First-principles data

Crystal & Symmetry & Method & Remark & Formation energy per atom [eV atom⁻¹] & experimental value \\
\hline
cubic perovskite CaZrO$_{3}$ & - & revTPSS & - & -3.2 & CaZrO3 (Pnma): formation enthalpy -1767 kJ/mol (298 K, Kubaschewski's thermochemical tables) \\
LiNbO3-type LiTaO$_{3}$ & - & PBE+D3 & - & -2.8 & formation enthalpy -1419.2 kJ/mol (hexagonal, 298 K) \\
Hf$_{2}$InC MAX phase & - & rev-vdW-DF2 & - & -0.7 & - \\
1T-ZrS2 & P-3m1 & r2SCAN meta-GGA & - & -1.8 & formation enthalpy -135.3 kcal/mol (298 K) \\
Magnéli phase Ti$_{4}$O$_{7}$ & - & vdW-DF2 & - & -3.3 & formation enthalpy -3389.6 kJ/mol, or -3.1937 eV/atom (298 K) \\
beta-SeCl$_{4}$ & - & BLYP & it relaxed far from the starting structure & -0.3 & formation enthalpy -183 kJ/mol (298 K) \\
EuBiW$_{2}$O$_{9}$ & Pnma & B3LYP & - & -2.4 & - \\
TeI$_{4}$ & I4$_{1}$/amd & revPBE & it relaxed far from the starting structure & -0.1 & TeI4 (phase not stated): formation enthalpy -45.18 kJ/mol, or -0.09365 eV/atom (298.15 K, vapour pressure) \\